MnFe2Ge [Fm-3m, #225] | DFT-PBEsol (remark: not the ground state) | net spin moment: 0.75 μB per atom; vs measured: MnFe2Ge (hexagonal DO19, P63/mmc): saturation moment per atom 1.255 μB (5 K, vibrating sample magnetometry)
chromium diantimonide [Fdd2, #43] | LAK | net spin moment: 0.00 μB per atom; vs measured: CrSb2 (I4/mcm): saturation moment per atom 0.4 μB (saturation moment)
VNbO4 [Cmmm, #65], +2% biaxial (010) strain at constant perpendicular cell length | DFT-PBEsol | net spin moment: 0.31 μB per atom
CoCl2, sheet, +2% uniaxial strain along a shortest lattice vector | DFT-PBE | net spin moment: 1.00 μB per atom
WCrO4 [P-42_1m, #113], +3% biaxial (110) strain at constant perpendicular cell length | DFT-PBEsol | net spin moment: 0.00 μB per atom
FeNiSSe [Pmm2], -1% biaxial strain in the (001) plane | rev-vdW-DF2 | net spin moment: 0.00 μB per atom
FeNi2O3 [P-3m1, #164] | DFT-r2SCAN | net spin moment: 1.33 μB per atom
Na2FeCdAs2 [P-4m2, #115], FM ordering | DFT-PBEsol | net spin moment: 0.58 μB per atom
Cs3CeBr6 [Fm-3m, #225], 1.5 GPa | DFT-PBE | net spin moment: 0.10 μB per atom
CdMn2Te3 [P3m1] | DFT-PBE | net spin moment: 0.00 μB per atom
MnCuCo2Pt2Ni2 [P4/mmm, #123] | DFT-PBE | net spin moment: 1.04 μB per atom
Gd2Rh15Ga2C3 [R-3m, #166] | PBE+U | net spin moment: 0.64 μB per atom
Sr2HfMnO6 [P4/mmm], +2.4% biaxial strain in the (001) plane | PW91 (remark: not the ground state) | net spin moment: 0.30 μB per atom
Fe3Ni2 [Immm, #71] | DFT-PBE | net spin moment: 1.80 μB per atom; vs measured: Fe0.6Ni0.4 (alloy, Fm-3m): saturation moment per atom 1.78 μB (magnetisation)
Eu3GeO5 [R3m, #160] | PBE+U | net spin moment: 2.33 μB per atom
LaYCr2O6 [R3, #146], 5 GPa | DFT-HSE06 | net spin moment: 0.00 μB per atom
YFe2 [P63/mmc], spins ferromagnetic | DFT-PBEsol | net spin moment: 0.93 μB per atom; vs measured: YFe2 (cubic, Fd-3m): saturation moment per atom 0.967 μB (magnetization)
Fe3Pt [R-3m, #166] | DFT (LDA) | net spin moment: 2.05 μB per atom; vs measured: Fe3Pt (Cu3Au type, Pm-3m): saturation moment per atom 2.24 μB (0 K, ordered state)
CdMnSe2 [Cm, #8], under uniaxial strain of +2.25% in the [001] direction | DFT-PBEsol | net spin moment: 0.00 μB per atom
IrRhCo2 [R-3m] | DFT-r2SCAN | net spin moment: 1.32 μB per atom
fcc nickel | DFT-r2SCAN | net spin moment: 0.70 μB per atom; vs measured: saturation moment per atom 0.62 μB (ground state)
ZrMnCu2 [P4mm, #99] | DFT-PBE | net spin moment: 0.81 μB per atom
WVO4 [I-4m2, #119] | DFT-PBE | net spin moment: 0.42 μB per atom
La4Mn3FeSi4 [Pmm2, #25], under biaxial strain of -3% in the (001) plane | WC | net spin moment: 0.47 μB per atom